First-principles data

SevenNet-l3i5 (machine-learned potential) predicts that pseudobrookite MgTi<sub>2</sub>O<sub>5</sub> (-2% biaxial strain in the (001) plane) has a mean atomic volume of 11.4 Å³/atom. In the lab, unstrained MgTi2O5 (Cmcm) shows a volume of 11.37 Å³/atom (diffraction).
PET-OMAD-S (machine-learned potential) predicts that Ta<sub>2</sub>NbW<sub>2</sub>C<sub>5</sub> (space group C2/m, no. 12) has a mean atomic volume of 10.7 Å³/atom.
PBEsol gives MgGaInO<sub>4</sub> (space group Imma, no. 74) a mean atomic volume of 11.6 Å³/atom.
PBE gives Hf<sub>3</sub>Co<sub>2</sub>Ge (space group Fd-3m, no. 227) a mean atomic volume of 16.4 Å³/atom.
PBE gives fluoroperovskite CsCaF<sub>3</sub> (+1% biaxial strain in the (001) plane) a mean atomic volume of 19.5 Å³/atom.
PET-MAD-S 1.6 (machine-learned potential) gives SrYIr<sub>4</sub>C<sub>4</sub> (space group F222, no. 22) (at 2 GPa) a mean atomic volume of 14.2 Å³/atom.
PBE gives ordered Sn<sub>0.25</sub>Si<sub>0.25</sub>Ge<sub>0.5</sub> (space group P-4m2, no. 115) a mean atomic volume of 25.6 Å³/atom.
PET-OMat-S (machine-learned potential) gives ordered In<sub>0.5</sub>Sc<sub>0.5</sub>N (space group R3m, no. 160) a mean atomic volume of 15.4 Å³/atom.